With PBEsol, we obtain for HfNbTi2O8 (Cmm2) a volume of 11.2 Å³ per atom.
With HSE06@PBE, we obtain for ordered LiBiSe₁.₅S₀.₅ (Imm2, No. 44) a calculated smallest direct gap of 0.916 eV.
With WC, we obtain for TiNbO₄ (Cmmm, No. 65) a formation energy of -2.96 eV per atom.
Experiment gives CaF2 (Fm-3m) a formation enthalpy of -1228 kJ/mol (298 K). With PET-MAD-S 1.6+D3(BJ) (machine-learned potential), we obtain for calcium fluoride (Pnma, No. 62) a formation energy of -4.28 eV per atom.
With PBE0, we obtain for PbCdSSe (R3m, No. 160) (+3% biaxial strain in the (0001) plane, other dimensions held) a calculated band gap of 1.93 eV.
In the lab, BaSnO3 (Pm-3m) shows a volume of 13.87 Å³/atom (diffraction). Calculations on barium stannate (Imma, No. 74) (started as Pnma) with SevenNet-l3i5 (machine-learned potential) yield a volume of 14.7 Å³ per atom.
Calculations on ScGaO₃ (P6₃/mmc, No. 194) with PBEsol yield a hole mass (harmonic mean over directions) of 1.080 m_e.
With PBE, we obtain for YSc₂InN₄ (I-4m2, No. 119) (+2% biaxial strain in the (001) plane) a strain normal to the (001) plane of -1.330 %.
Measurements on HfSiO4 (phase not stated) find a density of 6.97 g/cm³. Calculations on hafnium silicate (P2, No. 3) with PBEsol yield a density of 4.844 g/cm³, a mean distance to the nearest neighbour of 1.713 Å, a lattice constant a of 5.854 Å, a lattice constant b of 5.578 Å, a lattice constant c of 8.676 Å and a β of the conventional cell of 100.9 °.
Calculations on Cu3V2FeO6 (C2/m) with r2SCAN yield a calculated gap between filled and empty bands at the mesh's k-points, which can be wider than the band gap (0 if under 0.1 eV) of 0.00 eV.
Calculations on Eu₂BO₃Br (P2₁/c, No. 14) with PBE+U yield a volume of 18.5 Å³ per atom.
With PET-OMat-S (machine-learned potential), we obtain for KLi₂CuS₂ (P-6m2, No. 187) a formation energy of -0.48 eV per atom.
Calculations on HfTaTi2O8 (P-4m2) with SevenNet-l3i5 (machine-learned potential) yield a lowest optical phonon at the zone centre (negative if imaginary) of -128.5 cm⁻¹.
Calculations on BaAl₂ZrO₆ (P4/mmm, No. 123) with PBEsol yield a hole mass (harmonic mean over directions) of 1.989 m_e.
With PBE, we obtain for La₂ScLuO₆ (P4/mmm, No. 123) (on the lattice of La2ScGaO6) a mean distance to the nearest neighbour of 2.143 Å and a mean distance from the Lu site to its 6 nearest neighbours of 2.016 Å.
When unstrained CdS (wurtzite, P63mc) is measured, the band gap is 2.41 eV (direct). With HSE06, we obtain for wurtzite CdS (P63mc) (+0.75% biaxial strain in the (0001) plane) a calculated smallest direct gap of 2.131 eV.